Computed values

We ran LDA on hexagonal CoPtNi6 in P-6m2 and found that its density of states within about 0.2 eV of the Fermi energy is 1.637 states/eV per atom, its spin polarisation of the electronic states near the Fermi level is -75.00 % and its largest on-site spin moment is 1.753 μ_B.

When monoclinic YTaN2O in P2_1/c is calculated with HSE06, the computed direct band gap is 3.003 eV. In the lab, YTaN2O (alloy, Pnma) shows a band gap of 2.1 eV (diffuse reflectance).

When cubic Np3Se4 in I-43d (+2.4% uniaxial strain along [001]) is calculated with LDA, the computed electronic band gap is 0.00 eV.

We ran HSE06 on CeRuSbO in P4/nmm (on the lattice of CeRuAsO) and found that its density of states within about 0.2 eV of the Fermi energy is 0.197 states/eV per atom, its spin polarisation of the electronic states near the Fermi level is -3.26 % and its largest on-site spin moment is 0.879 μ_B.

When VGa2 in P6222 is calculated with MACE-MPA-0 (machine-learned potential) (remark: doubtful: the cell is unstable against strain in DFT), the VRH shear modulus G is 43.32 GPa, the polycrystalline Young's modulus (Hill) is 116.3 GPa, the C11 is 199.8 GPa, the C12 is 91.10 GPa, the C13 is 69.18 GPa and the C33 is 252.7 GPa.

When cubic Ta4CoRh in F-43m is calculated with PBEsol (remark: not the ground state; doubtful; without LO-TO splitting), the highest phonon wavenumber at q = 0 (without LO–TO splitting) is 326 cm^-1.

We ran HSE06 on 21R-SiC in R3m (+2.25% shear strain between [1-100] and [11-20]) and found that its computed direct band gap is 3.918 eV. When unstrained SiC (3C, F-43m) is measured, the smallest direct gap is 6.0 eV (298 K).

We ran MACE-MPA-0 (machine-learned potential) on cubic MnCo2In in Fm-3m and found that its E_f is 0.05 eV atom⁻¹.